How well do first-principles methods describe hexagonal La2O2S?

Volume
- calculated, SevenNet-0 (machine-learned potential): 19.92 Å³/atom
- calculated, AM05: 19.29 Å³/atom
- calculated, r²SCAN: 19.85 Å³/atom
- calculated, HSE06+D3: 19.03 Å³/atom
- calculated, PBE0: 19.69 Å³/atom
- calculated, LDA: 19.01 Å³/atom
- calculated, HSEsol: 19.21 Å³/atom
- calculated, r2SCAN+rVV10: 19.66 Å³/atom
- calculated, optB88-vdW: 19.81 Å³/atom
- calculated, rVV10: 20.22 Å³/atom
- calculated, PBEsol: 19.19 Å³/atom
- calculated, HSE06: 19.68 Å³/atom
- calculated, MACE-MPA-0+D3(BJ) (machine-learned potential): 19.42 Å³/atom
- calculated, PBE: 19.96 Å³/atom
- expt.: 19.70 Å³/atom (diffraction)

Electronic dielectric constant
- calculated, PBEsol: 5.381
- calculated, r2SCAN with independent particles and G0W0's gap: 4.27
- calculated, r2SCAN shifted to the HSE06 gap: 4.64
- calculated, r²SCAN: 4.87
- calculated, HSE06: 4.6
- calculated, PBE: 5.234
- expt.: 4.67

Density
- calculated, PBEsol: 5.916 g/cm³
- calculated, r²SCAN: 5.72 g/cm³
- calculated, PBE: 5.69 g/cm³
- calculated, HSE06: 5.77 g/cm³
- calculated, r2SCAN+rVV10: 5.77 g/cm³
- expt.: 5.81 g/cm³ (hexagonal)
- expt.: 5.87 g/cm³ (293 K)
- expt.: 5.77 g/cm³

Thermal expansion at 300 K
- calculated, r²SCAN: 9.4 10⁻⁶/K
- calculated, PBEsol: 9.007 10⁻⁶/K
- calculated, PET-OMAD-S (machine-learned potential): 8.531 10⁻⁶/K
- expt.: 3 10⁻⁶/K (hexagonal, single crystal, in the basal plane)

Formation energy
- calculated, PBE: -3.164 eV/atom
- calculated, r2SCAN+rVV10: -3.499 eV/atom
- calculated, SCAN: -3.499 eV/atom
- calculated, HSE06: -3.326 eV/atom
- calculated, r2SCAN+D4: -3.58 eV/atom
- calculated, r²SCAN: -3.46 eV/atom
- calculated, PBEsol: -3.218 eV/atom
- calculated, LDA: -3.391 eV/atom
- calculated, PBE0: -3.366 eV/atom
- calculated, HSEsol: -3.386 eV/atom
- calculated, LAK: -3.466 eV/atom
- calculated, revPBE: -3.041 eV/atom
- calculated, r2SCAN0: -3.564 eV/atom
- calculated, MS2: -3.29 eV/atom
- expt.: -1724 kJ/mol, or -3.573 eV/atom (formation enthalpy, powder, average of compiled experimental values)

Lattice constant a
- calculated, r2SCANh: 4.054 Å
- calculated, PBE: 4.064 Å
- calculated, vdW-DF3-opt2: 4.037 Å
- calculated, r²SCAN: 4.054 Å
- calculated, r2SCAN+rVV10: 4.045 Å
- calculated, r2SCAN+D3: 4.045 Å
- calculated, LDA: 3.987 Å
- calculated, vdW-DF-cx: 4.025 Å
- calculated, MS2: 4.037 Å
- calculated, PBE0: 4.046 Å
- calculated, HSE06: 4.045 Å
- calculated, AM05: 4.022 Å
- calculated, BLYP: 4.12 Å
- calculated, LAK: 4.097 Å
- expt.: 4.051 Å (hexagonal)